Calculated properties

scheelite-type lutetium vanadate
functional: r2SCAN+U
volume per atom: 11 Å^3/atom
experiment: LuVO4 (I41/amd): volume = 12.80 Å³/atom (298 K, diffraction)

TaVGeC (P63mc, hexagonal)
functional: DFT (PBE)
volume per atom: 13 Å^3/atom

LiCuO2 (P3m1, trigonal)
functional: r2SCAN meta-GGA
volume per atom: 9 Å^3/atom

Sc(CN2)Cl (Pmma, orthorhombic)
functional: r2SCAN meta-GGA
volume per atom: 17 Å^3/atom

K2NaTlSb2 (Ibam, orthorhombic)
functional: DFT (PBE)
volume per atom: 36 Å^3/atom

BGGSe (BaGa2GeSe6) (P1, triclinic)
functional: r2SCAN+rVV10
volume per atom: 27 Å^3/atom

Rb2Cu2TiSe4 (P42/mcm, tetragonal)
functional: DFT (PBE)
volume per atom: 27 Å^3/atom

LiRuGe (Pnma, orthorhombic)
functional: r2SCAN meta-GGA
volume per atom: 14 Å^3/atom